{"formula": "RbLaZr2O6", "sg": "Amm2", "case": "+0.8% biaxial strain in the (001) plane", "xc": "PET-MAD-S 1.6 (machine-learned potential)", "volume [A^3/atom]": 14.5}
{"formula": "Sc3Al2GaN6", "sg": "R3, No. 146", "xc": "PBE", "static k value": 12.4}
{"formula": "GaN", "case": "sheet", "xc": "PBEsol", "calculated E_gap [eV]": 2.31}
{"formula": "TaNbWC3", "sg": "P3m1, No. 156", "case": "uniaxial strain ∥ [0001]: -2.25%, transverse dimensions constant", "xc": "r2SCAN", "⟨dNN⟩ [Å]": 2.192, "smallest first-neighbour distance of tungsten [Å]": 2.170, "first-shell W bond distance (max.) [Å]": 2.188}
{"formula": "D03 TaW3", "xc": "PET-OMat-S (machine-learned potential)", "wavenumber of the lowest-lying optical phonon at the Brillouin zone centre (negative if imaginary) [1/cm]": 168.7}
{"formula": "V3Fe8Al", "sg": "P3m1, No. 156", "xc": "PBE", "volume [A^3/atom]": 11.9}
{"formula": "Na2ZnSe2", "sg": "Ibam", "xc": "PBE", "density [g/cm³]": 3.648, "⟨dNN⟩ [Å]": 2.677, "lattice constant a [Å]": 6.702, "cell parameter along the b axis [Å]": 11.75, "unit-cell parameter c [Å]": 6.226, "average Se-site bond length (2 nearest neighbors) [Å]": 2.509, "observed": "a = 6.628 Å (300 K, powder XRD, on the paper's own axes)"}
{"formula": "Li2PbNb2O7", "sg": "I4/mmm, No. 139", "xc": "WC", "calculated minimum direct band gap [eV]": 2.175}
{"formula": "ReSSe", "sg": "P3m1, No. 156", "xc": "r2SCAN", "DOS near EF (about ±0.4 eV) [states/eV per atom]": 0.674}
{"formula": "hcp Mg", "xc": "r2SCAN", "DOS near EF (about ±0.2 eV) [states/eV per atom]": 0.384, "avg. Fermi velocity vF [10⁵ m/s]": 9.350}
{"formula": "VTe2", "case": "2D form", "xc": "PBE", "electron affinity [eV]": 4.86}
{"formula": "ReO3-type WO3", "case": "+0.8% (110) biaxial strain", "xc": "LDA", "remark": "doubtful", "smallest first-neighbour distance of tungsten [Å]": 1.883, "first-shell W bond distance (max.) [Å]": 1.897}
{"formula": "Pd2Au", "sg": "Immm", "xc": "PET-MAD-S 1.6 (machine-learned potential)", "wavenumber of the lowest-lying optical phonon at the Brillouin zone centre (negative if imaginary) [1/cm]": 104.4}
{"formula": "In2GaSe3", "case": "2D form, uniaxial strain of -0.5% parallel to the shortest primitive vector", "xc": "WC", "electron affinity [eV]": 3.99}
{"formula": "YCu", "sg": "Pm-3m", "xc": "LDA", "DOS near EF (about ±0.2 eV) [states/eV per atom]": 0.602, "avg. Fermi velocity vF [10⁵ m/s]": 5.676}
{"formula": "NbReSSe3", "sg": "P3m1", "xc": "r2SCAN+rVV10", "remark": "doubtful: it includes the strain energy of another functional's geometry", "ΔEf [eV per atom]": -0.62}